When the (110) surface of Hf2NbGe (P4/mmm) (4.9 Å film) is calculated with PBEsol, the surface energy is 1.9 J/m².

We ran HSE06 on the ZnPtBa(112̄0) surface (No. 187) (8.8 Å slab) and found that its calculated bandgap energy is 0.0 eV.

When Sr_Y in Al₉Y₂Ca (No. 166) (substituted fraction x = 1/8) is calculated with vdW-DF3-opt1, the D(E) averaged from about 0.4 eV below to about 0.4 eV above E_F is 0.457 states/eV per atom.

When PdPt₂Fe₃ (No. 123) is calculated with HSE06, the D(E) averaged from about 0.2 eV below to about 0.2 eV above E_F is 0.404 states/eV per atom, the spin polarization near the Fermi level is -49.24 % and the largest local spin magnetic moment μ_spin is 3.439 μB.

We ran r2SCAN on Ga_Al (4-fold site) in Al₄NiSc (No. 11) (substituted fraction x = 1/16) and found that its cell length a is 3.958 angstrom, its b-axis lattice constant is 6.516 angstrom, its c is 7.691 angstrom, its ⟨d_NN⟩ (dopant site, 4-fold coordination) is 2.469 angstrom and its lattice volume change on a per-atom basis is -0.209 %.

When Pb_Sc in zircon-type VScO₄ (substituted fraction x = 1/6) is calculated with PBE0 (remark: doubtful: the run may have ended in a false, metastable or unconverged electronic or spin state), the calculated largest E_g near the Fermi energy is 1.921 eV, the calculated HOMO-LUMO gap is 0.000 eV, the total magnetization of the cell is 0.500 μB and the largest local spin magnetic moment μ_spin is 0.123 μB. Experiment gives undoped VScO4 (I41/amd) an optical gap of 3.49 eV (77 K, lowest band of the luminescence excitation spectrum).

When the Ni₂Sc₃Mg(101) surface (No. 123) (9.1 Å slab) is calculated with PBEsol, the surface energy is 1.7 J/m².

We ran PBEsol on neutral Cu_Ge (4-fold site) in SnCu₄Ba₂Ge₃ (No. 115) (30 atoms per supercell) (remark: doubtful: it relaxed to a cell whose proportions differ from the given one's by over 8%) and found that its D(E) averaged from about 0.4 eV below to about 0.4 eV above E_F is 0.498 states/eV per atom.

We ran SCC-DFTB (tight binding) on the hcp Ag(101̄1) surface (No. 194) (10.9 Å slab) and found that its surface energy is 1.1 J/m². Measurements on Ag (Fm-3m) find a mean surface energy of 1.13 J/m² (solid-vapor interface).

We ran PBEsol on Ga substituting for Sn (8-fold site) in Ni6Cu4Sn3Bi (Cm) (1 in 9) and found that its D(E) averaged from about 0.4 eV below to about 0.4 eV above E_F is 0.551 states/eV per atom.

We ran r2SCAN on the GaInAg₂Y₄(112̄0) surface (No. 166) (10.2 Å slab) and found that its D(E) averaged from about 0.2 eV below to about 0.2 eV above E_F is 0.684 states/eV per atom.

When Ga₂HgS₂Se₂ (No. 1) is calculated with BEEF-vdW, the calculated largest E_g near the Fermi energy is 1.361 eV and the calculated HOMO-LUMO gap is 1.361 eV.